Al2Se3 (Cc) by HSEsol -> cell volume per atom 24 Å³/atom
YNiH3 (Pm-3m) by a learned potential, which relaxed it where DFT didn't -> volume after relaxation with a machine-learning potential only 8.50 Å³/atom, E_form (relaxed and evaluated with an ML potential) -0.475 eV atom⁻¹, energy above the convex hull after relaxation with a machine-learned potential alone 73 meV per atom
GdPt3 (Pm-3m) by r2SCAN -> cell volume per atom 17 Å³/atom; vs experimental value: volume = 17.12 Å³/atom (diffraction)
BaMgSi (P63/mmc) by HSE06 -> theoretical E_g 0.3 eV
Br6Li2Zr (P-31c) by HSE06 -> theoretical min. direct gap 3.75 eV
Cr8Fe3S16 (P-4m2) by r2SCAN -> net magnetization 0.4 Bohr magnetons per atom
CaCoO6Tc2 (R3), start: r²SCAN by spin-polarised G0W0 from r2SCAN (with PBE+U's spin-orbit coupling added) -> G0W0 quasiparticle band gap including spin-orbit coupling (r2SCAN starting point) 1.73 eV, CBM spin splitting (G0W0+SOC, r²SCAN starting point) 0.30 eV, onset of unoccupied d states measured from the conduction band bottom (G0W0+SOC, r2SCAN starting point) 0.00 eV
AuCs3Ge4 (Pmmn) by r2SCAN+rVV10 -> incompressibility 21 GPa